First-principles data

At the r2SCAN+rVV10 level, triclinic Hf₂SSe₃ (P1̄, No. 2) (on the lattice of Ti2SSe3) shows a calculated energy band gap of 0.00 eV. Measurements on unstrained Hf2SSe3 (alloy, P-3m1) find a band gap of 1.35 eV (300 K, optical absorption edge).
According to DFT (r2SCAN), monoclinic OsRuSe₄ (osmium ruthenium selenide) (P2₁/c, No. 14) has a volumetric mass density of 9.447 g/cc, a mean nearest-neighbour distance of 2.483 Å, an a-axis length of 5.976 Å, a unit-cell edge length b of 5.976 Å, a lattice parameter c of 5.976 Å and an interaxial angle β in the conventional cell of 90.11 °.
At the DFT (r2SCAN) level, tetragonal LaZnN (lanthanum zinc nitride) (P4₂/mmc, No. 131) (on the lattice of LaNiN) shows a mean nearest-neighbour distance of 2.092 Å and a ⟨d⟩ from the Zn site to its 2 NNs of 1.845 Å.
At the r2SCAN+D3(BJ) level, beta-GaS (P63/mmc) (+1% uniaxial strain along [11-20]) (remark: without LO-TO splitting) shows a highest phonon wavenumber at q = 0 (without LO–TO splitting) of 365 cm⁻¹. Experiment gives unstrained GaS (β, P63/mmc) a highest zone-centre phonon of 359.9 cm⁻¹ (298 K, A1g mode, Raman).